Task: estimate the r2SCAN result for a (110)-oriented orthorhombic RbPS3 surface in Immm (film 21.4 angstroms in thickness).
Answer: surface energy 0.09 J/m^2

Task: estimate the r2SCAN+rVV10 result for a two-dimensional structure of monoclinic W2MoS4Te2 in Cm (2-layer) (remark: doubtful).
Answer: conduction-band effective mass 0.61 m_0

Task: estimate the r2SCAN result for a hafnium-on-niobium substitution (14-fold site) in orthorhombic Nb3GaC in Cmcm (1 out of 18).
Answer: density of states within about 0.4 eV of the Fermi energy 0.429 states/eV per atom

Q: What does HSE06 give for a thin (10-10)-oriented layer of Li3YAs2 (approximately 11 Å thick, indexed in the ordered unit cell, with Ag on the outermost Li sites)?
A: The electron affinity is 4.50 eV.

Task: estimate the r2SCAN result for a neutral copper-on-yttrium antisite defect (12-fold site) in tetragonal Y5AgCu2 in I4/mcm (32-atom supercell, elemental reference states).
Answer: formation energy 0.95 eV

Q: What does r2SCAN+rVV10 give for the neutral gallium vacancy in tetragonal Ba3GaO5 in I4/mcm (36-atom supercell, elemental reference states)?
A: The formation energy is 6.12 eV.

Task: estimate the r2SCAN+SOC result for a neutral tantalum-on-titanium antisite defect in tetragonal Hf2TiTaN in P4/mmm (30 atoms per supercell).
Answer: density of states within about 0.4 eV of the Fermi energy 0.634 states/eV per atom

Q: What does PBEsol+DMFT give for the neutral tungsten vacancy (site 2 of 2) in triclinic TaW2CrN4 in P1 (32 atoms per supercell)?
A: The largest lasting magnetic moment of any d shell in the paramagnetic regime is 2.986 μ_B and the largest instantaneous d-shell magnetic moment is 3.269 μ_B.

Q: What does PBEsol give for tetragonal CrCoPt2 in P4/mmm (remark: doubtful)?
A: The lattice parameter a is 3.790 angstrom and the unit-cell edge length c is 3.680 angstrom.
As measured, it has a = 3.819, c = 3.746 Å (diffraction).

Q: What does HSE06 give for a thin (010)-oriented layer of Ti4In (approximately 8 Å in thickness, {001}-oriented in the parent tetragonal frame, thallium in place of the outermost indium)?
A: The theoretical electronic band gap is 0.00 eV.

Task: estimate the r2SCAN+SOC result for a (111)-oriented L12 UIr3 surface (film 6.9 angstroms in thickness) (remark: doubtful: it includes the strain energy of another functional's geometry).
Answer: surface energy 2.28 J/m^2

Task: estimate the optB88-vdW result for a neutral lanthanum-on-antimony antisite defect in monoclinic La4GaSb in C2/c (24 atoms per supercell).
Answer: density of states within about 0.4 eV of the Fermi energy 1.218 states/eV per atom

Q: What does r2SCAN+SOC give for trigonal PdAuSb2 in P-3m1?
A: The formation energy is -0.23 eV per atom.

Q: What does LDA give for an indium-on-calcium substitution in CaO (1 out of 27)?
A: The total magnetization of the cell is 0.986 μ_B and the maximum local spin moment is 0.289 μ_B.

Task: estimate the PBEsol+SOC result for monoclinic NbV5 in P2/m.
Answer: V/N 13.7 A^3/atom

Task: estimate the PET-OMat-S (machine-learned potential) result for Zr2NiIr3 in R-3m.
Answer: θ_D^el 345.1 K